First-principles data

Experiment gives unstrained TaNO (P21/c) a volume of 10.66 Å³/atom (diffraction). anatase-type TaNO (biaxially strained by -1.5% in the (001) plane) was studied in r2SCAN, where its volume equals 13.0 Å³ per atom.
famatinite-type Cu3AsSe4 was studied in LDA (remark: without LO-TO splitting), where its highest zone-center phonon equals 234 cm⁻¹.
K2SrMgBi2 (space group P-4m2) was studied in HSE06, where its formation energy equals -0.65 eV per atom.
Y2Sc2Sn2N (space group I4/mmm) was studied in PBEsol, where its formation energy equals -1.21 eV per atom.
Within LDA (VWN), cubic TaC (biaxially strained by -1% in the (110) plane) is found to have a density of states within about 0.2 eV of the Fermi level of 0.313 states/eV per atom and a mean Fermi velocity of 9.428 10⁵ m/s.
BaAgIn2 (space group R3m) was studied in r2SCAN+SOC, where its density of states within about 0.2 eV of the Fermi level equals 0.466 states/eV per atom and its mean Fermi velocity equals 5.992 10⁵ m/s.
Within MACE-MPA-0 (machine-learned potential), InGa2AsSb2 (space group P3m1) (biaxially strained by -3% in the (10-10) plane) is found to have an energy relative to the unstrained cell of 14.75 meV/atom and a mean in-plane stress, positive in tension of -2.649 GPa.
When unstrained BP (F-43m) is measured, the band gap is 2.0 eV (300 K). Within PBEsol, wurtzite BP (ε = +1.6% along [0001], all other strain components zero) is found to have a computed band gap of 0.82 eV.
Ta2AuAl (space group Cmm2) was studied in HSE06, where its density of states within about 0.2 eV of the Fermi level equals 0.347 states/eV per atom and its mean Fermi velocity equals 5.183 10⁵ m/s.
Within PBEsol, Hf2TaNbC4 (space group I4/mmm) is found to have a phonon-limited resistivity at 300 K of 17.6 μΩ cm.
ZrRuNiAl (space group F-43m) was studied in HSE06, where its computed band gap equals 0.00 eV.
Within PBEsol, La2BiSb (space group P4/mmm) (remark: without LO-TO splitting) is found to have a highest zone-center phonon of 129 cm⁻¹.
Within EAM (force field), Pt3Ag2Cu (space group P-3m1) is found to have a volume of 14.6 Å³ per atom.
Within r2SCAN, Cu2GeS2Se (space group Imm2) (biaxially strained by +0.5% in the (001) plane) is found to have a volume of 19.4 Å³ per atom.
Hg2Zn4S5Se (space group R3m) (-1% biaxial strain in the (0001) plane) was studied in r2SCAN, where its volume equals 21.8 Å³ per atom.
Within r2SCAN+D3(BJ), In3GaSe2S2 (space group R3m) (+2% biaxial strain in the (0001) plane) (remark: without LO-TO splitting) is found to have a highest zone-center phonon of 279 cm⁻¹.
In the lab, Cd0.4Zn0.6O (alloy, wurtzite, P63mc) shows an optical gap of 2.95 eV (direct, electrodeposited polycrystalline film, optical transmission). Cd2Zn3O5 (space group Cm) was studied in HSE06, where its computed band gap equals 1.63 eV.
Na2LiSe3 (space group Cm) was studied in evGW@r2SCAN, where its computed smallest direct gap equals 3.255 eV.
In the lab, unstrained NaLuS2 (R-3m) shows a volume of 21.69 Å³/atom (300 K, diffraction). Within AM05, NaLuS2 (space group R-3m) (biaxially strained by +3% in the (0001) plane) is found to have a volume of 22.3 Å³ per atom.
Within HSE06, Pd4Au (space group C2/m) (remark: without LO-TO splitting) is found to have a highest zone-center phonon of 210 cm⁻¹.
Within PBEsol, Au2CuSn (space group P4/mmm) is found to have a volume of 17.0 Å³ per atom.
double perovskite Sr2AlTaO6 (at a pressure of 10 GPa) was studied in HSE06, where its computed smallest direct gap equals 5.279 eV.
Cs2SiCl4Br2 (space group I4/mmm) was studied in r2SCAN (remark: doubtful), where its hole mass (harmonic mean over directions) equals 1.681 m_e.
Within rev-vdW-DF2, Pt3Al (space group Fm-3m) (remark: without LO-TO splitting) is found to have a highest zone-center phonon of 203 cm⁻¹.
RbKHgO2 (space group I4mm) was studied in revTPSS, where its computed band gap equals 2.35 eV.
Within r2SCAN, LaZrTaO6 (space group P-31c) is found to have a density of 6.488 g/cm³, a mean distance to the nearest neighbour of 2.056 Å, a lattice constant a of 5.419 Å, a lattice constant c of 10.21 Å and a mean distance from the Zr site to its 6 nearest neighbours of 2.095 Å.
CsMg4As3 (space group P4/mmm) was studied in PBEsol+D3(BJ), where its elastic constant C13 equals 15.16 GPa, its elastic constant C33 equals 45.36 GPa, its elastic constant C44 equals 18.53 GPa, its Poisson's ratio (Hill average) equals 0.205, its longitudinal speed of sound in a polycrystal equals 4.169 km/s and its transverse speed of sound in a polycrystal equals 2.540 km/s.
Within evGW0@r2SCAN, MgIn2Se4 (space group Fd-3m) is found to have a computed band gap of 2.02 eV.
Within PBEsol, Li2TiCrS4 (space group P2/m) is found to have a formation energy of -1.25 eV per atom.
ZrScInAl (space group I4/mmm) was studied in PET-MAD-S 1.6 (machine-learned potential), where its volume equals 20.6 Å³ per atom.
Sc2InBN4 (space group R3m) was studied in PBEsol, where its lowest optical phonon at the zone centre (negative if imaginary) equals -539.8 cm⁻¹.
Within MS1, K2SrI4 (space group C2/m) is found to have a computed band gap of 4.46 eV.